| compound | space group | system | theory | remark | result | observed |
|---|---|---|---|---|---|---|
| In5Ga3Te4Se4 | No. 156 | - | r2SCAN+D3(BJ) | - | computed smallest direct gap 0.334 eV | - |
| AsNO2F6 | No. 12 | under 1 GPa | vdW-DF-cx | - | computed smallest direct gap 3.231 eV | - |
| C10H10AuN2S8 | No. 2 | - | GW (G0W0@r2SCAN) | doubtful | computed smallest direct gap 0.913 eV | - |
| ScHI2 | R3m | +3% shear strain between [1-100] and [0001] | r2SCAN+D3(BJ) | - | computed smallest direct gap 2.605 eV | - |
| C14H16N2S6 | P-1 | at 4 GPa | HSE06+D3(BJ) | - | computed smallest direct gap 1.764 eV; hole mass (harmonic mean over directions) 1.080 m_e | - |
| HfSiO4 | I41/amd | +1.5% uniaxial strain along [110] | r2SCAN | - | computed smallest direct gap 6.327 eV | - |
| MgIn2Te4 | Ama2 | - | revTPSS | - | computed smallest direct gap 0.720 eV | - |
| Cs4Rb4ZnHgBi4 | No. 12 | under 1.5 GPa | PBEsol+D3 | - | computed smallest direct gap 0.492 eV | - |
| RbNaBa2P2 | No. 115 | - | HSE06 | - | computed smallest direct gap 1.697 eV; shear modulus (Hill average) 10.42 GPa; Young's modulus (Hill average) 27.68 GPa; elastic constant C11 41.87 GPa; elastic constant C12 25.25 GPa; elastic constant C13 13.93 GPa | - |
| Sr2CaSe3 | Cmcm | +3.38% shear strain between [001] and [010] | HSE06 | - | computed smallest direct gap 2.746 eV; hole mass (harmonic mean over directions) 0.387 m_e; energy relative to the unstrained cell 2.305 meV/atom; shear stress 0.739 GPa | - |
| SrCaSnPbTe4 | No. 10 | ε = +3% along [010], all other strain components zero | HSE06 | - | computed smallest direct gap 1.707 eV; hole mass (harmonic mean over directions) 0.333 m_e; energy relative to the unstrained cell 5.859 meV/atom; uniaxial stress, positive in tension 1.866 GPa | - |
| C22H14 | No. 2 | - | HISS | - | computed smallest direct gap 1.341 eV | optical gap 1.78 eV (10 K, reflectance and transmission) |
| Cd5HgS5Te | No. 156 | under 8 GPa | r2SCAN | doubtful: the gap is so narrow that the bands may be crossed or inverted | computed smallest direct gap 0.031 eV | - |
| Na2Li2CaBi2 | No. 166 | - | HSE06 | - | computed smallest direct gap 0.891 eV; hole mass (harmonic mean over directions) 0.171 m_e | - |
| C14H12F12I2N2 | P-1 | at 6 GPa | r2SCAN+D3(BJ) | - | computed smallest direct gap 4.079 eV | - |
| MgGeO3 | No. 155 | - | DD-r2SCANH | - | computed smallest direct gap 6.399 eV | MgGeO3 (Pbca): optical gap 5.68 eV (polycrystal, 295 K, diffuse reflectance) |
| HgPb2SnS4 | No. 12 | - | HSE06 | - | computed smallest direct gap 0.782 eV | - |
| beta-Li3TaO4 | - | under 2.5 GPa | r2SCAN | - | computed smallest direct gap 5.136 eV | Li3TaO4 (C2/c) at ambient pressure: smallest direct gap 4.85 eV (diffuse reflectance) |
| C3H12BN | No. 160 | under 3 GPa | LDA | - | computed smallest direct gap 6.425 eV | - |
| Sr3V2O8 | No. 166 | - | DD-PBE0 | - | computed smallest direct gap 6.259 eV | band gap 3.75 eV (powder, UV-vis diffuse reflectance) |
| BaZnAsF | No. 129 | - | GLLB-SC | - | computed smallest direct gap 0.522 eV | - |
| C4HN5 | No. 14 | - | vdW-DF-cx | - | computed smallest direct gap 4.005 eV | - |
| GaAlSTeSe | No. 1 | (100)-plane biaxial strain: -1.5% | PBEsol | - | computed smallest direct gap 1.747 eV | - |
| Pb2SiTeSe3 | No. 11 | - | B3LYP | - | computed smallest direct gap 2.053 eV | - |
| CsAlAsH | No. 156 | (0001)-plane biaxial strain: +2.4% | evGW@r2SCAN | - | computed smallest direct gap 3.239 eV | - |
| RbCdCl2Br | No. 123 | fixed CsCdCl2Br cell | HSE06 | - | computed smallest direct gap 3.134 eV; shear modulus (Hill average) 12.68 GPa; Young's modulus (Hill average) 32.98 GPa; elastic constant C11 49.63 GPa; elastic constant C12 17.58 GPa; elastic constant C13 16.15 GPa | - |
| Ba2SrIn3Sn3H3 | No. 146 | - | HSE12 | - | computed smallest direct gap 1.201 eV; median energy of the optical transitions 3.157 eV | - |
| Te2SeSO8 | No. 8 | -0.5% strain applied along the [010] axis | HSE06 | - | computed smallest direct gap 4.410 eV | - |
| CaPbSn2O6 | No. 25 | - | LDA | - | computed smallest direct gap 1.915 eV | - |
| C6Al2Cl10N2S4 | P-1 | - | HSE06+D3 | - | computed smallest direct gap 1.514 eV | - |
| KInP2S7 | No. 5 | - | HSE06 | - | computed smallest direct gap 3.204 eV | - |
| KBe4As3 | No. 123 | - | PBEsol | - | computed smallest direct gap 0.810 eV | - |